Calculated properties

At the SOGGA11 level, Al4InP4N [Imm2, No. 44] shows a Voigt–Reuss–Hill shear modulus of 40.52 GPa, a VRH-averaged elastic modulus E of 106.6 GPa, a VRH Poisson's ratio of 0.316, an empirically estimated Vickers hardness of 6.118 GPa and a longitudinal sound speed in the polycrystalline material of 6.922 km/s.

According to HSE06+D3(BJ), TeO2H2 [P4/mmm, No. 123] (on the lattice of TeO2F2) has an E_onset (α = 10 μm⁻¹) of 6.729 eV, a spectral reflectance at 589 nm of 4.720 %, a real refractive index (589 nm) of 1.555, an imaginary part of the refractive index at 589 nm of 0.000, a real refractive index (193 nm) of 1.755 and an imaginary part of the refractive index at 193 nm of 0.127.

According to rev-vdW-DF2, TaS2 [R-3m, No. 166] (-1% uniaxial strain along [11-20]) has a density of states within about 0.2 eV of the Fermi energy of 0.494 states/eV per atom, an average v_F of 5.261 10⁵ m/s, an energy relative to the unstrained structure of 1.060 meV atom⁻¹ and a σ_uniaxial (tensile > 0) of -1.629 GPa.

According to r2SCAN meta-GGA, CuLiPb2S2F2 [P-4m2, No. 115] has an average volume per atom of 17.2 Å^3/atom.

At the PET-OMat-S (machine-learned potential) level, PbGeS2 [P4/mmm, No. 123] shows an incompressibility of 63 GPa.

At the MACE-MPA-0 (machine-learned potential) level, In5Hf4Zn [P4/mmm, No. 123] shows an average volume per atom of 21.3 Å^3/atom.

At the r2SCAN meta-GGA level, SrCa2MoN4 [Pmn21] (at 4 GPa) (remark: doubtful) shows a CBM effective mass of 1.92 mₑ.

At the DFT (PBEsol) level, a sheet of W3NbS7Se shows a density of states within about 0.2 eV of the Fermi energy of 0.363 states/eV per atom.

At the TASK level, Sn4Ta4TeSe3 [I4mm] (+2% biaxial strain in the (001) plane, other dimensions held) shows a computed electronic band gap of 0.00 eV.

At the DFT (PBEsol) level, CdPd2 [P63/mmc, No. 194] shows a second-order elastic constant C33 of 311.0 GPa, a second-order elastic constant C44 of 8.81 GPa and a VRH Poisson's ratio of 0.406.

When unstrained C4Cl4S3 (P-1) is measured, the volume is 21.18 Å³/atom (180 K, diffraction). At the rVV10 level, C4Cl4S3 [P-1, No. 2] (+1.5% biaxial strain in the (001) plane) shows an average volume per atom of 20.8 Å^3/atom.

According to HSE06 hybrid DFT, TaCo [P4/mmm] (on the lattice of TaPd) has a density of states within about 0.2 eV of the Fermi energy of 0.619 states/eV per atom, a spin polarization near E_F of 9.36 %, a second-order elastic constant C11 of 276.3 GPa, a second-order elastic constant C12 of 106.1 GPa, a second-order elastic constant C13 of 187.2 GPa and a second-order elastic constant C33 of -180.0 GPa.